Calculated properties

At the r²SCAN level, intermetallic MoIr (Cmmm, #65) shows a cell volume per atom of 14.9 Å³/atom. Measurements on MoIr (Pmma) find a volume of 14.64 Å³/atom (diffraction).
At the r²SCAN level, intermetallic MoAu3 (R-3m, #166) shows a cell volume per atom of 16.9 Å³/atom.
At the HSEsol+SOC level, the niobium oxide NbO (Pm-3m, #221) (+2% equibiaxial strain in (110)) shows a cell volume per atom of 12.4 Å³/atom. As measured, unstrained NbO (Pm-3m) has a volume of 12.44 Å³/atom (diffraction).
According to r²SCAN+rVV10, intermetallic WNi2 (P6/mmm, #191) has a cell volume per atom of 11.9 Å³/atom.
At the LDA level, hexagonal GaInO3 (P63/mmc, #194) (at p = 3 GPa) shows a cell volume per atom of 11.1 Å³/atom. In the lab, GaInO3 (P63/mmc) at ambient pressure shows a volume of 11.42 Å³/atom (diffraction).
At the Stillinger-Weber (force field) level, wurtzite ZnS (uniaxial strain ε = +1.2% along [11-20]) shows a cell volume per atom of 19.8 Å³/atom. Experimentally, unstrained ZnS (P63mc) has a volume of 19.81 Å³/atom (diffraction).
At the HSE03 level, HgSiF6 (R-3, #148) shows a cell volume per atom of 13.5 Å³/atom.
At the GFN1-xTB (tight binding) level, B2NP (I-42d) shows a cell volume per atom of 8.7 Å³/atom.
At the r²SCAN level, Ba3SrTa2O9 (P-3m1) (-1% biaxial strain in the (0001) plane) shows a cell volume per atom of 15.4 Å³/atom. When unstrained Ba3SrTa2O9 (P63/mmc) is measured, the volume is 16.34 Å³/atom (diffraction).
According to r²SCAN+rVV10, the platinum zinc silicide PtZnSi (F-43m, #216) has a cell volume per atom of 16.1 Å³/atom.
At the r²SCAN level, orthorhombic ZnSiN2 (Pna21, #33) (-0.5% equibiaxial strain in (001)) shows a cell volume per atom of 10.2 Å³/atom.
At the r²SCAN level, Ti5Te (C2/m) shows a cell volume per atom of 17.7 Å³/atom.
According to GGA-PBEsol, Rh (P63/mmc) (+2% biaxial strain in the (0001) plane) has a cell volume per atom of 13.9 Å³/atom. Measurements on unstrained Rh (Fm-3m) find a volume of 13.75 Å³/atom (diffraction).
According to HSEsol+SOC, VTiCN (P4mm, #99) has a cell volume per atom of 8.9 Å³/atom.
At the PET-OMat-S (machine-learned potential) level, intermetallic Ca2PdAu (Fm-3m, #225) (-1% equibiaxial strain in (110)) shows a cell volume per atom of 23.1 Å³/atom.
According to MACE-MPA-0+D3(BJ) (machine-learned potential), the bismuth sulfide BiS2 (C2/m, #12) has a cell volume per atom of 23.1 Å³/atom.
At the PBEsol+D3(BJ)+U level, CdZn5S4Se2 (P3m1) shows a cell volume per atom of 19.8 Å³/atom.
According to r²SCAN, intermetallic NbWNiAl3 (R3m, #160) has a cell volume per atom of 14.2 Å³/atom.
According to r²SCAN+D3(BJ), Pt2S3Te (P3m1) has a cell volume per atom of 20.0 Å³/atom.
At the GGA-PBEsol level, ordered Cd0.5Zn0.5Se0.5Te0.5 (P3m1, #156) shows a cell volume per atom of 28.1 Å³/atom.
According to MS0, RbLiI2O6 (Pm) has a cell volume per atom of 20.0 Å³/atom.
At the GGA-PBEsol level, Na2HgSiSe4 (I-42m) shows a cell volume per atom of 27.8 Å³/atom.
According to GGA-PBEsol, GeSi11 (P3m1, #156) has a cell volume per atom of 20.2 Å³/atom.
At the HSE level, Ga4NP2Bi (R3m, #160) shows a cell volume per atom of 20.5 Å³/atom.